| formula | space group | measured | functional | result |
|---|---|---|---|---|
| MnCoRuGe | F-43m, #216 | MnCoRuGe (alloy, Fm-3m): saturation moment per atom 1.025 μB (5 K, VSM magnetisation isotherm up to 40 kOe) | DFT (r2SCAN) | magnetic moment per atom 0.00 μB per atom |
| Co3SnO8 | P63mc | - | r²SCAN+U | magnetization 0.28 T |
| Hf3TaC2As2 | P3m1, #156 | - | DFT (r2SCAN) | Hf 5d orbital occupancy per atom 3.0; Ta 5d orbital occupancy per atom 3.8; C 2p orbital occupancy per atom 3.4; DOS-weighted average of E − EF over occupied C 2p states -3.72 eV; As 4s orbital occupancy per atom 1.5; DOS-weighted average of E − EF over occupied As 4s states -11.34 eV |
| NaBi2SbO6 | R3, #146 | - | DFT (r2SCAN) | hull distance 28 meV/atom; cohesive energy 4.03 eV/atom; crystal density 7.69 g/cm3; formation energy per atom including spin-orbit coupling -1.409 eV/atom |